{"compound": "monoclinic Bi₂O(SO₄)₂", "space_group": "C2", "method": "PBE", "computed band gap Eg [eV]": 3.73}
{"compound": "tetragonal YPt₅P", "space_group": "P4/mmm", "method": "r2SCAN", "computed band gap Eg [eV]": 0.00}
{"compound": "CsSb(PO4)2", "space_group": "P-3", "method": "HSE06", "computed band gap Eg [eV]": 5.29}
{"compound": "Na5GaO4", "space_group": "Pmmn", "method": "r2SCAN", "computed band gap Eg [eV]": 2.91}
{"compound": "cubic Ta₄Os₃Cu", "space_group": "Im3̄m", "method": "PBE", "computed band gap Eg [eV]": 0.00}
{"compound": "perovskite RbPdF₃", "method": "r2SCAN", "computed band gap Eg [eV]": 1.86}
{"compound": "orthorhombic VCoNi", "space_group": "Imm2", "system": "NM calculation", "method": "r2SCAN", "computed band gap Eg [eV]": 0.00}
{"compound": "InAlP2", "space_group": "Pmc21", "method": "r2SCANh", "computed band gap Eg [eV]": 2.29, "lab value": "Al0.5In0.5P (alloy, F-43m): smallest direct gap = 2.69 eV (film, 5 K)"}
{"compound": "rhombohedral Tl₂BiSbTe₄", "space_group": "R3̄m", "method": "rev-vdW-DF2", "computed band gap Eg [eV]": 0.22}
{"compound": "orthorhombic Cs₂Mn₃S₄", "space_group": "Ibam", "method": "r2SCAN", "computed band gap Eg [eV]": 2.31}
{"compound": "NaCaCrF6", "space_group": "P-31c", "method": "PBEsol", "computed band gap Eg [eV]": 2.38}
{"compound": "tetragonal Na₂ZnSiTe₄", "space_group": "I4̄", "method": "HSEsol", "computed band gap Eg [eV]": 2.39}
{"compound": "orthorhombic LiMnCrO₄", "space_group": "Imma", "method": "PBE", "computed band gap Eg [eV]": 0.44}
{"compound": "orthorhombic silver indium sulfide", "method": "an optimally tuned hybrid with spin-orbit coupling", "computed band gap Eg [eV]": 1.92, "lab value": "band gap = 1.96 eV (orthorhombic, single crystal)"}
{"compound": "rhombohedral Ti₂Ni₉Si", "space_group": "R3̄m", "method": "r2SCAN", "computed band gap Eg [eV]": 0.00}
{"compound": "rhombohedral Au₃In₂Bi", "space_group": "R3̄m", "method": "r2SCAN", "computed band gap Eg [eV]": 0.00}
{"compound": "Be2MoSi2N5", "space_group": "P3m1", "method": "r2SCAN", "computed band gap Eg [eV]": 0.00}
{"compound": "rhombohedral Li₇MgN₃", "space_group": "R3̄m", "system": "start: r²SCAN", "method": "GW (G₀W₀@r2SCAN)", "computed band gap Eg [eV]": 3.21}
{"compound": "rhombohedral potassium hexafluoroantimonate (KSbF₆)", "space_group": "R3̄", "method": "PBE0", "computed band gap Eg [eV]": 8.85}
{"compound": "monoclinic NaH₂BCO₅", "space_group": "P2₁", "method": "DD-r2SCANH", "computed band gap Eg [eV]": 10.72}
{"compound": "cubic Ni₃CdB", "space_group": "Pm3̄m", "method": "r2SCAN", "computed band gap Eg [eV]": 0.00}
{"compound": "hexagonal TaNbH₂Se₄", "space_group": "P6̄m2", "method": "HSE06", "computed band gap Eg [eV]": 2.06}
{"compound": "CaVF7", "space_group": "Imma", "method": "HSE06", "computed band gap Eg [eV]": 3.57}
{"compound": "Cs2Al2S3I2", "space_group": "P-43m", "method": "PBE", "computed band gap Eg [eV]": 3.16}
{"compound": "rhombohedral thallium(I) oxide (Tl₂O)", "space_group": "R3̄m", "method": "r2SCAN", "computed band gap Eg [eV]": 0.94}
{"compound": "orthorhombic Cd₂PdO₄", "space_group": "Pbam", "method": "r2SCAN", "computed band gap Eg [eV]": 0.95}
{"compound": "tetragonal cesium niobate (CsNbO₃)", "space_group": "P4mm", "method": "HSE06", "computed band gap Eg [eV]": 3.03}
{"compound": "monoclinic NbSeSCl₂", "space_group": "C2/m", "method": "HSE06", "computed band gap Eg [eV]": 2.00}
{"compound": "Li3MnFe3O8", "space_group": "R-3m", "method": "r2SCAN+U", "computed band gap Eg [eV]": 1.99}
{"compound": "triclinic Cr₃V₅O₁₆", "space_group": "P1", "method": "r2SCAN+U", "computed band gap Eg [eV]": 0.76}
{"compound": "orthorhombic Cs₂K₃Cd₅P₅", "space_group": "Amm2", "method": "HSE06", "computed band gap Eg [eV]": 0.86}
{"compound": "monoclinic MgAu₂IrO₄", "space_group": "P2/m", "method": "r2SCAN", "computed band gap Eg [eV]": 0.00}